Calculated properties

When Mg3P2 [P-3m1, No. 164] (ε_biax = +1% in the (0001) plane, all other strains zero) is calculated with PBEsol (remark: without LO-TO splitting), the top zone-centre optical mode is 326 cm-1.
When a sheet of ZrSSe is calculated with GFN1-xTB (tight binding) (remark: without LO-TO splitting), the top zone-centre optical mode is 272 cm-1.
We ran PET-OMat-S+D3(BJ) (machine-learned potential) on YScB2S6 [R-3, No. 148] (remark: without LO-TO splitting) and found that its top zone-centre optical mode is 832 cm-1.
In experiments on CuI (F-43m), the highest zone-centre phonon is 133.3 cm⁻¹ (zinc blende (gamma), single crystal, 10 K, first-order Raman scattering). When γ-CuI [F-43m] is calculated with GFN1-xTB (tight binding) (remark: without LO-TO splitting), the top zone-centre optical mode is 176 cm-1.
We ran r2SCAN+rVV10 on ordered HfS0.5Se1.5 [P3m1, No. 156] (-1% (0001) biaxial strain) (remark: without LO-TO splitting) and found that its top zone-centre optical mode is 314 cm-1.
We ran SevenNet-0 (machine-learned potential) on CoNiB [Fmmm] (remark: without LO-TO splitting) and found that its top zone-centre optical mode is 501 cm-1.
We ran PET-OMat-S (machine-learned potential) on a two-dimensional (2D) nanosheet of MoSSe (remark: without LO-TO splitting) and found that its top zone-centre optical mode is 380 cm-1.
When ordered HgS0.25Te0.75 [Pmm2, No. 25] is calculated with PBEsol (remark: without LO-TO splitting), the top zone-centre optical mode is 231 cm-1.
When YLuTa2O8 [P2, No. 3] is calculated with SevenNet-l3i5 (machine-learned potential) (remark: without LO-TO splitting), the top zone-centre optical mode is 792 cm-1.
When Zn3PAs [Pmm2] is calculated with MACE-MPA-0 (machine-learned potential) (remark: without LO-TO splitting), the top zone-centre optical mode is 265 cm-1.
In the lab, unstrained InAs (F-43m) shows a highest zone-centre phonon of 217 cm⁻¹ (at room temperature, by Raman scattering). We ran PBEsol on zinc-blende InAs (-1.5% (001) biaxial strain) (remark: without LO-TO splitting) and found that its top zone-centre optical mode is 212 cm-1.
When Mo3AlC2 [P63/mmc] is calculated with PET-OMAD-S (machine-learned potential) (remark: without LO-TO splitting), the top zone-centre optical mode is 696 cm-1.
In experiments on unstrained WSe2 (P63/mmc), the highest zone-centre phonon is 310 cm⁻¹ (resonant Raman scattering). When 2H-WSe2 (-1.5% (0001) biaxial strain) is calculated with PET-MAD-S 1.6+D3(BJ) (machine-learned potential) (remark: without LO-TO splitting), the top zone-centre optical mode is 317 cm-1.
When Fe2Co3Pt3 [Pmmm] is calculated with EAM (force field) (remark: without LO-TO splitting), the top zone-centre optical mode is 261 cm-1.
We ran BLYP on TiGeO4 [F-43m, No. 216] (at 1.5 gigapascals) (remark: without LO-TO splitting) and found that its top zone-centre optical mode is 995 cm-1.
When NbGeCSi [P3m1] is calculated with PET-OMAD-S (machine-learned potential) (remark: without LO-TO splitting), the top zone-centre optical mode is 636 cm-1.
When NaSbSSe [R3m, No. 160] is calculated with PBE (remark: without LO-TO splitting), the top zone-centre optical mode is 225 cm-1.
We ran PET-OMat-S (machine-learned potential) on Ag9InSn2 [P-6m2, No. 187] (remark: without LO-TO splitting) and found that its top zone-centre optical mode is 151 cm-1.
In experiments on SiSe2 (bulk chain structure of edge-sharing tetrahedra, Ibam), the highest zone-centre phonon is 515 cm⁻¹ (Raman). When SiSe2 [I-42d, No. 122] is calculated with MACE-MPA-0 (machine-learned potential) (remark: without LO-TO splitting), the top zone-centre optical mode is 378 cm-1.
We ran PET-MAD-S 1.6 (machine-learned potential) on VMoSe5 [I4mm] (remark: without LO-TO splitting) and found that its top zone-centre optical mode is 287 cm-1.
When half-Heusler MgNiBi (at 3 gigapascals) is calculated with PBE (remark: without LO-TO splitting), the top zone-centre optical mode is 233 cm-1.
We ran MACE-MPA-0 (machine-learned potential) on a two-dimensional (2D) nanosheet of B2PN (-3% in-plane biaxial strain) (remark: doubtful: it relaxed to a cell whose proportions differ from the given one's by over 8%; without LO-TO splitting) and found that its top zone-centre optical mode is 1048 cm-1.
We ran rigid-ion Morse (force field) on ordered Ge0.5Si0.5O2 [Pmn21, No. 31] (shear strain of +3% between the [001] and [100] directions) (remark: without LO-TO splitting) and found that its top zone-centre optical mode is 1004 cm-1.
As measured, AlN (F-43m) has a highest zone-centre phonon of 646 cm⁻¹ (film, infrared spectroscopic ellipsometry). When AlN [F-43m] (+2% uniaxial strain along [001], other dimensions held) is calculated with r2SCAN (remark: without LO-TO splitting), the top zone-centre optical mode is 650 cm-1.